Computed values

HSE06 run on Cu₂FeGaS₄ (copper iron gallium sulfide) in I4̄, tetragonal finished: calculated least direct gap = 1.57 eV
r2SCAN+rVV10 run on GaZrS₃ (gallium zirconium sulfide) in P3̄m1, trigonal finished: calculated least direct gap = 1.23 eV
HSE06 run on BaSe2 in C2/c finished: calculated least direct gap = 1.72 eV
HSE06 run on ZnBeBr4 in I-4 finished: calculated least direct gap = 5.26 eV
HSE06 run on SrMn2N2 in P-3m1 finished: calculated least direct gap = 1.18 eV
HSE06 run on Zn6Ge3Se5S7 in P1 finished: calculated least direct gap = 2.49 eV
HSE06 run on K₅V₃F₂₀ (potassium vanadium fluoride) in P1̄, triclinic finished: calculated least direct gap = 3.69 eV
r2SCAN+rVV10 run on Hg₂BOF₃ in Cm, monoclinic finished: calculated least direct gap = 2.74 eV
HSE06 run on Ba2BiNbO6 in R-3 finished: calculated least direct gap = 3.19 eV, density = 7.14 g/cm³, energy above competing phases = 38 meV/atom; vs experiment: Ba2BiNbO6 (double perovskite, R-3): smallest direct gap = 3.24 eV (film, UV-vis transmission and reflection)
HSE06 run on SnClF in P21/m finished: calculated least direct gap = 4.30 eV
HSE06 run on MgWP₂ (magnesium tungsten phosphide) in R3̄m, rhombohedral finished: calculated least direct gap = 1.40 eV
HSE06 run on K₃AuSO₄ in P4̄3m, cubic finished: calculated least direct gap = 4.22 eV
HSE06 run on LiFeO2 in Fd-3m finished: calculated least direct gap = 2.81 eV, density = 4.34 g/cm³; vs experiment: LiFeO2 (cubic, Fm-3m): density = 4.368 g/cm³ (single crystal)
HSE06 run on AgFeSe2 in P-4m2 finished: calculated least direct gap = 1.42 eV
HSE06 run on Sn₂SiO₄ in Cmcm, orthorhombic finished: calculated least direct gap = 1.88 eV
HSE06 run on zinc metagermanate ilmenite finished: calculated least direct gap = 4.61 eV
HSE06 run on TaMoSe₃Br in P3m1, trigonal finished: calculated least direct gap = 0.75 eV
r2SCAN+rVV10 run on calcium bromide chloride in Pnma, orthorhombic finished: calculated least direct gap = 5.20 eV
HSE06 run on Cd₂(SO₄)S in I4̄2d, tetragonal finished: calculated least direct gap = 4.13 eV
HSE06 run on Lu(SeO3)F in P21/m finished: calculated least direct gap = 5.52 eV
r2SCAN+rVV10 run on KNbSe2 in P63mc finished: calculated least direct gap = 1.22 eV
HSE06 run on RbKGe₂Cl₆ in P2₁/c, monoclinic finished: calculated least direct gap = 4.52 eV
HSE06 run on Mo₂Sb₃O₉(BO₃) in P1, triclinic finished: calculated least direct gap = 3.16 eV
HSE06 run on NaMgAs in P4/nmm finished: calculated least direct gap = 1.76 eV, density = 2.95 g/cm³
HSE06 run on TiGeTe₄ in Cmc2₁, orthorhombic finished: calculated least direct gap = 0.86 eV, calculated band gap with spin-orbit coupling = 0.62 eV
HSE06 run on calcium thiocyanate in P4₂/nmc, tetragonal finished: calculated least direct gap = 5.06 eV
HSE06 run on Li₂HgSiTe₄ in I4̄, tetragonal finished: calculated least direct gap = 2.49 eV, density = 5.05 g/cm³, energy above competing phases = -8 meV/atom
HSE06 run on Ca₈Sb₄H₂O in I4/mmm, tetragonal finished: calculated least direct gap = 1.52 eV
HSE06 run on C₂ON₂ in Cmc2₁, orthorhombic finished: calculated least direct gap = 4.24 eV
HSE06 run on NaBi₃O₄I₂ in Amm2, orthorhombic finished: calculated least direct gap = 3.10 eV
HSE06 run on Ba₃In₂MoO₉ (barium indium molybdenum oxide) in P3̄m1, trigonal finished: calculated least direct gap = 3.05 eV
HSE06 run on LaTa₂O₅N in P4/mmm, tetragonal finished: calculated least direct gap = 2.61 eV